First-principles data

Compound; Symmetry; Case; experiment; Functional; Remark; Formation energy [eV/atom]
Ti₃CN₂; Cmmm, No. 65; -; -; GGA-PBEsol; -; -1.6
SnGeTe4; P-3m1; -; -; MACE-MPA-0 (machine-learned potential); doubtful: it includes the strain energy of another functional's geometry; -0.1
TiTaRuCo; P4mm; -; -; SCAN; doubtful: it includes the strain energy of another functional's geometry; -0.6
ordered In₀.₅Al₀.₅P₀.₅As₀.₅; P3m1, No. 156; -; -; PBE+D3(BJ); -; -0.3
TaNiGe₂; I4/mmm, No. 139; -; -; GGA-PBEsol; -; 0.0
CoRu₂Ni; P3m1, No. 156; -; -; r2SCAN meta-GGA; doubtful: it includes the strain energy of another functional's geometry; 0.1
TlGaSeTe; P4/mbm, No. 127; -; -; GGA-PBE; -; -0.5
MoSnTe4; P-6m2; -; -; r2SCAN meta-GGA; doubtful: it includes the strain energy of another functional's geometry; -0.1
In₅SbSe₂Te₇; P3m1, No. 156; -; -; r2SCAN+D3(BJ); -; -0.4
Ge₁₁Si; P3m1, No. 156; -; -; revPBE+SOC; doubtful: it includes the strain energy of another functional's geometry; 0.0
Ga₂Al₂AsN₃; Fmm2, No. 42; -; -; GGA-PBEsol; -; -0.6
kesterite-type copper zinc tin sulfide; -; -; formation enthalpy -467.6 kJ/mol; GGA-PBE; -; -0.5
ScNi₆Bi₂; P3m1, No. 156; -; -; GGA-PBE; -; -0.1
A15 Mo₃Ga; -; -; formation enthalpy -66.4 kJ/mol (powder, high-temperature direct synthesis calorimetry); SevenNet-l3i5 (machine-learned potential); -; -0.2
L12 Fe₃Pd; -; -; -; SevenNet-0 (machine-learned potential); -; 0.0
Pb₂LaTaO₆; Amm2, No. 38; -; -; GGA-PBEsol; doubtful: it includes the strain energy of another functional's geometry; -2.2
PtCoSi; Pm, No. 6; -; -; GGA-PBEsol; -; -0.5
ordered AgIn₀.₅Al₀.₅O₂; P-1, No. 2; P-1 order; -; SevenNet-l3i5 (machine-learned potential); -; -1.5
NbIr₆Ge₆; P6/mmm, No. 191; -; -; GGA-PBEsol; -; -0.1
PrAlO₂S; P4/mmm, No. 123; -; -; GGA-PBE; -; -2.3
ordered Pt₂Si₀.₂₅Ge₀.₇₅; P-6m2, No. 187; -; -; GGA-PBEsol; doubtful: it includes the strain energy of another functional's geometry; -0.3
TiMo₅N₆; C2/m, No. 12; -; -; r2SCAN meta-GGA; doubtful: it includes the strain energy of another functional's geometry; -0.7
GeSc2Se2Te2; I-4m2; -; -; GGA-PBE; -; -1.0
ordered Mg₀.₂Cd₀.₄Zn₀.₄Te; R3m, No. 160; -; -; GGA-PBE; -; -0.5